DFT results

| formula | space group | system | theory | remark | result | measured |
|---|---|---|---|---|---|---|
| RbVI3 | P63/mmc | on the lattice of CsVI3 | PBEsol+SOC | - | net magnetic moment μ 0.60 μB/atom | - |
| AgTlGeBr6 | P312, #149 | - | PBEsol | - | volume 31.7 Å³/atom | - |
| LiCa4B3N6 | Im-3m | on the lattice of LiSr4B3N6 | PBEsol | without LO-TO splitting | ω_max(Γ) 1639 1/cm | - |
| Mg2CdO3 (magnesium cadmium oxide) | P-3m1, #164 | - | PET-OMAD-S (machine-learned potential) | - | G_Hill 93.94 GPa; polycrystalline Young's modulus (Hill) 232.9 GPa; elastic constant C11 272.0 GPa; elastic constant C12 82.80 GPa; elastic constant C13 82.40 GPa; elastic constant C33 305.3 GPa | - |
| MgGaN (magnesium gallium nitride) | P4/nmm, #129 | - | HSE06 | - | calculated band-gap energy 0.00 eV | - |
| Y2S2Se | Immm, #71 | - | PBEsol | - | formation energy -2.07 eV atom⁻¹ | - |
| In2GaAlSb3As | P1, #1 | +2% biaxial strain in (001), no Poisson relaxation | PET-MAD-S 1.6 (machine-learned potential) | - | softest optical mode frequency at q = 0 (negative if unstable) 55.36 1/cm | - |
| MoNi2Al | P4/mmm | +4.5% shear strain between [110] and [001] | r2SCAN | - | N(E) within ~0.2 eV of EF 0.757 states/eV per atom; mean magnitude of the group velocity on the Fermi surface 3.830 10⁵ m/s; energy relative to the unstrained structure 12.18 meV atom⁻¹; shearing stress 7.065 GPa | - |
| intermetallic Ni2AuIn3 | Cmmm, #65 | - | PBEsol | without LO-TO splitting | ω_max(Γ) 231 1/cm | - |
| Ga2S2Te | Cc, #9 | -1.5% uniaxial strain parallel to [100] | r2SCAN | - | volume 25.8 Å³/atom | - |
| BaCdGaGe2 (barium cadmium gallium germanide) | I-4m2, #119 | - | PBEsol | - | direction-averaged Drude plasma frequency 4.171 eV; Drude ħω_p (ab-plane component) 4.260 eV; bare c-axis plasma frequency ωp,c 3.987 eV; (ρλ)_avg over directions 16.77 10⁻¹⁶ Ω m²; (ρλ)_ab 19.46 10⁻¹⁶ Ω m²; ρ × λ parallel to the c axis 13.15 10⁻¹⁶ Ω m² | - |
| intermetallic Mg3Y4Al | P4/mmm, #123 | - | LDA | - | formation energy -0.20 eV atom⁻¹ | - |
| Y2Ag4Ga3Si (yttrium silver gallium silicide) | Amm2, #38 | - | LDA | - | N(E) within ~0.4 eV of EF 0.415 states/eV per atom | - |
| MoRu | Pmmn | - | TM | - | volume 14.6 Å³/atom | - |
| CrVCoSi (chromium vanadium cobalt silicide) | F-43m, #216 | - | SevenNet-0 (machine-learned potential) | - | formation energy -0.43 eV atom⁻¹ | - |
| Ba4ZnO5 | I4 | - | AK13 | - | hole effective mass (harmonic mean over directions) 1.698 m_0 | - |
| W2HfMoS8 | P3m1 | - | rVV10 | - | bulk modulus 55 GPa | - |
| InAlSb2 (indium aluminum antimonide) | P-4m2, #115 | - | LDA | - | calculated min. direct gap 0.255 eV | - |
| ZrTiSe4 | P2/m | +3% biaxial strain in the (100) plane | vdW-DF2 | - | volume 27.9 Å³/atom | unstrained ZrTiSe4 (P2/m): volume 23.13 Å³/atom (diffraction) |
| intermetallic MnAu2 | I4/mmm, #139 | - | LDA | - | volume 15.5 Å³/atom | - |
| Mg2SiO4 | P-3m1, #164 | +1.2% uniaxial strain parallel to [11-20] | r2SCAN | - | volume 10.5 Å³/atom | unstrained Mg2SiO4 (Pnma): volume 10.34 Å³/atom (296 K, diffraction) |
| intermetallic Sc3PtGa2Al3 | P-62m, #189 | - | PBEsol | without LO-TO splitting | ω_max(Γ) 371 1/cm | - |
| Sc2AlGaW2O12 | P-3, #147 | - | GW (G0W0@r²SCAN) | - | calculated band-gap energy 3.93 eV | - |
| Rb3La3S3Te2Se | Cm, #8 | in the unit cell of K3La3S3Te2Se | r2SCAN | - | total (electronic + ionic) dielectric constant 11.4 | - |
| intermetallic SrMgCu2 | R3m, #160 | - | r2SCAN | doubtful | bare c-axis plasma frequency ωp,c 3.743 eV; ρ × λ parallel to the c axis 21.58 10⁻¹⁶ Ω m² | - |
| ScAl2N3 (scandium aluminum nitride) | I-4m2, #119 | - | GAM | - | bulk modulus 163 GPa | - |
| Sn2GeSi9 | P3m1, #156 | - | PBEsol | - | bulk modulus 78 GPa | - |
| intermetallic WPt2Cu | P4/mmm, #123 | ε_biax = +1.5% in the (100) plane | HSE06 | - | softest optical mode frequency at q = 0 (negative if unstable) 98.16 1/cm | - |
| intermetallic Nb2W3 | R-3m, #166 | - | PBEsol | - | elastic constant C33 387.9 GPa; elastic constant C44 121.8 GPa; polycrystalline Poisson's ratio ν (Hill average) 0.323; polycrystalline P-wave velocity 5.213 km s⁻¹; transverse wave speed cT in a polycrystalline solid 2.667 km s⁻¹; Debye characteristic temperature from elastic data 351.0 K | - |
| In5AlP4As2 | P3m1 | +1.6% biaxial strain in the (0001) plane | DD-RSH-CAM | - | calculated min. direct gap 1.187 eV | - |
| Sr2CdSe3 (strontium cadmium selenide) | Immm, #71 | - | PBEsol | without LO-TO splitting | ω_max(Γ) 166 1/cm | - |
| Sn3PbCl8 (tin lead chloride) | Cm, #8 | - | r2SCAN | - | electron band mass 0.78 m_0 | - |